Task: estimate the HSE06 hybrid DFT result for Ti2MoB6 (P6/mmm).
Answer: density of states within about 0.2 eV of the Fermi level 0.280 states/eV per atom

Task: estimate the r2SCAN+SOC result for Ca2Cu2AsSb (P-6m2).
Answer: density of states within about 0.2 eV of the Fermi level 0.155 states/eV per atom

Q: What does AM05 give for Ca2Ag3Au (R-3m) (on the lattice of Ca2Pd3Au)?
A: The density of states within about 0.2 eV of the Fermi level is 0.590 states/eV per atom.

Task: estimate the r2SCAN meta-GGA result for Ce2O2Se (P-3m1, No. 164) (cell parameters taken from Ce2O2S) (remark: doubtful: the cell isn't fully relaxed).
Answer: density of states within about 0.2 eV of the Fermi level 0.965 states/eV per atom, spin polarisation near the Fermi level 99.51 % and largest spin moment on one atom 0.898 μB

Task: estimate the r2SCAN meta-GGA result for BaNaMg2In2 (P-3m1).
Answer: density of states within about 0.2 eV of the Fermi level 0.593 states/eV per atom, Drude plasma energy (mean over directions) 3.619 eV, Drude plasma energy (in the basal plane) 4.022 eV, Drude plasma energy (along c) 2.636 eV, resistivity times mean free path, ρλ (mean over directions) 20.32 10⁻¹⁶ Ω m² and resistivity times mean free path, ρλ (in the basal plane) 16.83 10⁻¹⁶ Ω m²

Task: estimate the v2-sregTM result for PdAgAl2 (P4/mmm, No. 123).
Answer: density of states within about 0.2 eV of the Fermi level 0.218 states/eV per atom and mean Fermi velocity 11.37 10⁵ m/s

Task: estimate the optB86b-vdW result for ScPdCuGe2 (I-4m2, No. 119) (-3.6% isotropic strain within the (001) plane).
Answer: density of states within about 0.2 eV of the Fermi level 0.404 states/eV per atom, energy relative to the unstrained cell 20.47 meV/atom and mean in-plane stress, positive in tension -5.615 GPa

Task: estimate the DFT-LDA result for HfZrPd2 (Pmmm, No. 47).
Answer: density of states within about 0.2 eV of the Fermi level 0.880 states/eV per atom and mean Fermi velocity 4.234 10⁵ m/s

Q: What does EV93 give for Al5N2As2Sb (R3m, No. 160) (remark: doubtful)?
A: The density of states within about 0.2 eV of the Fermi level is 0.181 states/eV per atom.

Q: What does r2SCAN meta-GGA give for FeAu (P4/nmm, No. 129)?
A: The density of states within about 0.2 eV of the Fermi level is 0.652 states/eV per atom, the mean Fermi velocity is 4.656 10⁵ m/s, the spin polarisation near the Fermi level is -56.79 % and the largest spin moment on one atom is 3.046 μB.
In experiments on FeAu (P4/mmm), the ordered moment is 2.5 μB (film, for Fe).

Task: estimate the DFT-LDA result for SrYAu2Cu2 (P-3m1, No. 164).
Answer: density of states within about 0.2 eV of the Fermi level 0.587 states/eV per atom

Q: What does BLYP give for BaLa2Fe (R3m, No. 160)?
A: The density of states within about 0.2 eV of the Fermi level is 0.946 states/eV per atom and the mean Fermi velocity is 2.327 10⁵ m/s.